* Li₂O₄RhY (P2/m), in the unit cell of Li₂ScRhO₄: HSE06 computed VBM–CBM gap 3.2 eV
* Ga₃MgO (Pm3̄m): PBEsol volume 17 Å³/atom
* Li3PTeSe3 (Cm): PBEsol harmonic mean of the directional hole effective masses 0.891 m_e, Voigt–Reuss–Hill shear modulus 6.60 GPa, E_Hill 18.29 GPa, Poisson's ratio (Voigt–Reuss–Hill average) 0.385, v_L (polycrystal) 3.115 km/s
* GeLiP (P3m1): PBEsol Debye characteristic temperature from elastic data 339.9 K
* AlCu₂La (P6₃/mmc): PBEsol volume 19 Å³/atom
* HgZnS2 (Pmc21): r2SCAN electron effective mass m* 0.12 m_e
* HfO₃Zn (R3c), uniaxial [11̄00] strain of +1.5%: PBEsol (remark: without LO-TO splitting) maximum zone-center phonon frequency (no LO-TO splitting) 740 cm-1
* BaNi3 (R-3m), -1% uniaxial strain along [0001]: HSE06 computed VBM–CBM gap 0.0 eV
* lead(II) telluride (P6₃/mmc): r2SCAN computed VBM–CBM gap 0.4 eV [measured: PbTe (rock salt, Fm-3m): band gap = 0.19 eV (4 K, earlier experiment)]
* SnGe5 (P3m1): revTPSS (remark: doubtful: it includes the strain energy of another functional's geometry) E_f 0.0 eV atom⁻¹
* BiLaO₃ (R3̄), at 2 GPa: r2SCANh computed VBM–CBM gap 3.9 eV
* BaScAl (P4/nmm): PBEsol c33 42.60 GPa, c44 12.76 GPa, Poisson's ratio (Voigt–Reuss–Hill average) 0.283, v_L (polycrystal) 3.715 km/s, polycrystalline shear wave velocity 2.043 km/s, Debye characteristic temperature from elastic data 214.6 K
* LaPt4Al3 (R-3m): r2SCAN-L density of states within about 0.2 eV of the Fermi energy 0.270 states/eV per atom
* AuPd₂ (I4/mmm): r2SCAN ρλ figure of merit for basal-plane transport 7.170 10⁻¹⁶ Ω m², ρλ along the c-axis 9.055 10⁻¹⁶ Ω m²
* Al₃LaPt (I4mm): sX-LDA volume 20 Å³/atom
* AsCaGeRu₂ (I4mm): PET-OMat-S (machine-learned potential) bulk modulus B_0 103 GPa